{"compound": "CoCu", "space_group": "P3m1", "system": "-1% biaxial strain in the (0001) plane", "method": "GGA-PBE", "lattice constant a [Å]": 2.485, "lattice constant c [Å]": 16.96, "density [g/cm³]": 8.966, "mean distance to the nearest neighbour [Å]": 2.471, "shortest distance from Cu to its first shell of neighbours [Å]": 2.485, "longest distance from Cu to its first shell of neighbours [Å]": 2.593}
{"compound": "B3AlN2P2", "space_group": "P3m1, No. 156", "method": "MACE-MPA-0 (machine-learned potential)", "elastic constant C44 [GPa]": 85.15, "Poisson's ratio (Hill average)": 0.293, "Vickers hardness (empirical estimate) [GPa]": 12.74, "longitudinal speed of sound in a polycrystal [km/s]": 9.591, "transverse speed of sound in a polycrystal [km/s]": 5.192, "elastic Debye temperature [K]": 803.2}
{"compound": "Sr2Cu2CoO5", "space_group": "C2, No. 5", "method": "PBE+U", "magnetic moment [μB/atom]": 0.29}
{"compound": "Cu2TlGaS4", "space_group": "I-4", "method": "GGA-PBEsol", "density [g/cm³]": 5.457, "mean distance to the nearest neighbour [Å]": 2.318, "lattice constant a [Å]": 5.432, "lattice constant c [Å]": 10.92, "mean distance from the Tl site to its 4 nearest neighbours [Å]": 2.553}
{"compound": "Hf4MoTa5Si6", "space_group": "P3, No. 143", "method": "PET-OMAD-S (machine-learned potential)", "remark": "without LO-TO splitting", "highest zone-center phonon [cm-1]": 409}
{"compound": "KPb2PCl2", "space_group": "P-6m2, No. 187", "method": "r2SCAN meta-GGA", "remark": "without LO-TO splitting", "highest zone-center phonon [cm-1]": 247}
{"compound": "β-CoAl", "system": "ε_biax = -2% in the (001) plane", "method": "GGA-PBE", "density of states within about 0.2 eV of the Fermi level [states/eV per atom]": 0.438, "mean Fermi velocity [10⁵ m/s]": 2.930, "energy relative to the unstrained cell [meV/atom]": 9.037, "mean in-plane stress, positive in tension [GPa]": -5.743}
{"compound": "gamma-Cu3Sn", "space_group": "Fm-3m, No. 225", "system": "pressurized to 3 GPa", "method": "DFT-LDA", "mean Fermi velocity [10⁵ m/s]": 12.64}
{"compound": "Ga5P3As2", "space_group": "Cm", "method": "PBE+D3(BJ)", "remark": "doubtful", "electron effective mass [m_e]": 0.08}
{"compound": "Al3P2As", "space_group": "Cc, No. 9", "method": "GGA-PBEsol", "hole mass (harmonic mean over directions) [m_e]": 0.311, "shear modulus (Hill average) [GPa]": 43.58, "Young's modulus (Hill average) [GPa]": 111.0, "highest zone-centre vibration of the computed cell [cm⁻¹]": 429.9, "energy relative to the Imm2 order [meV/atom]": -0.376}
{"compound": "Sr3Ca3Au2Hg2", "space_group": "Amm2, No. 38", "method": "GGA-PBEsol", "remark": "doubtful", "density of states within about 0.2 eV of the Fermi level [states/eV per atom]": 0.560}
{"compound": "Si", "space_group": "R-3m", "system": "at 10 GPa", "method": "PET-MAD-S 1.6 (machine-learned potential)", "volume [Å³/atom]": 14.5, "experimental value": "Si (Fd-3m) at ambient pressure: volume 20.02 Å³/atom (diffraction)"}
{"compound": "In3Ga2AlN6", "space_group": "P3m1, No. 156", "system": "+3% shear, axes [11-20] and [1-100]", "method": "PBE0@PBE", "theoretical band gap [eV]": 2.06}
{"compound": "BaMo6S8", "space_group": "R-3", "method": "GGA-PBEsol", "density of states within about 0.4 eV of the Fermi level [states/eV per atom]": 0.550}
{"compound": "Pt2Ni2GeSi3", "space_group": "Pm, No. 6", "system": "ε_biax = +0.8% in the (001) plane", "method": "PET-OMat-S (machine-learned potential)", "energy relative to the unstrained cell [meV/atom]": 1.195, "mean in-plane stress, positive in tension [GPa]": 1.704}
{"compound": "ordered Hf0.25Zr0.75Se2", "space_group": "I-42m, No. 121", "method": "GGA-PBEsol", "density [g/cm³]": 6.438, "mean distance to the nearest neighbour [Å]": 2.635, "lattice constant a [Å]": 6.488, "lattice constant c [Å]": 13.28, "mean distance from the Se site to its 2 nearest neighbours [Å]": 2.666}
{"compound": "BaSrHf2O6", "space_group": "Fm-3m, No. 225", "system": "ε_biax = -1% in the (111) plane", "method": "HSE06@PBE", "theoretical smallest direct gap [eV]": 5.343}
{"compound": "HfZr2TiO8", "space_group": "P2/m, No. 10", "system": "ε_biax = -1% in the (001) plane", "method": "GGA-PBEsol", "volume [Å³/atom]": 12.0}
{"compound": "TaNbP2", "space_group": "Pmm2", "system": "+2% uniaxial strain along [010], other dimensions held", "method": "GGA-PBEsol", "mean distance to the nearest neighbour [Å]": 2.528, "shortest distance from Nb to its first shell of neighbours [Å]": 2.525, "longest distance from Nb to its first shell of neighbours [Å]": 2.543}
{"compound": "Sr2CoMnO5", "space_group": "P4/mmm, No. 123", "system": "-1.2% uniaxial deformation along [001]", "method": "revPBE", "volume [Å³/atom]": 12.9}
{"compound": "NiO", "system": "free-standing 2D crystal, uniaxial strain εyy = -1.2%, y in-plane and ⊥ shortest lattice vector", "method": "RPBE", "work function [eV]": 4.42}
{"compound": "stannite-type Cu2ZnGeSe4", "system": "pressurized to 4 GPa", "method": "GGA-PBE", "change in volume [%]": -5.699}
{"compound": "Ba2GaSbO6", "space_group": "P4/mmm, No. 123", "method": "GGA-PBE", "shear modulus (Hill average) [GPa]": 84.82, "Young's modulus (Hill average) [GPa]": 207.5, "elastic constant C11 [GPa]": 248.8, "elastic constant C12 [GPa]": 82.18, "elastic constant C13 [GPa]": 77.84, "elastic constant C33 [GPa]": 170.1}
{"compound": "tetragonal GeO2", "system": "-0.75% uniaxial deformation along [001]", "method": "GW (G0W0 from PBEsol)", "theoretical smallest direct gap [eV]": 3.773, "experimental value": "unstrained GeO2 (rutile, P42/mnm): band gap 4.6 eV (single crystal, spectroscopic ellipsometry)"}